crystal & space group & case & functional & remark & maximum zone-center phonon frequency (no LO-TO splitting) [cm⁻¹] & experimental value \\
\hline
BP & P6$_{3}$/mmc, #194 & - & LDA & without LO-TO splitting & 991 & BP (zinc blende, F-43m): highest zone-centre phonon = 794 cm⁻¹ (300 K, Raman scattering) \\
hcp Ru & - & +0.75% isotropic strain within the (0001) plane & optB86b-vdW & without LO-TO splitting & 261 & - \\
CdGa$_{2}$O$_{4}$ & Cc, #9 & - & SevenNet-l3i5 (machine-learned potential) & without LO-TO splitting & 712 & - \\
Ba2NbSnO6 & P4/mmm & - & SevenNet-0 (machine-learned potential) & without LO-TO splitting & 517 & - \\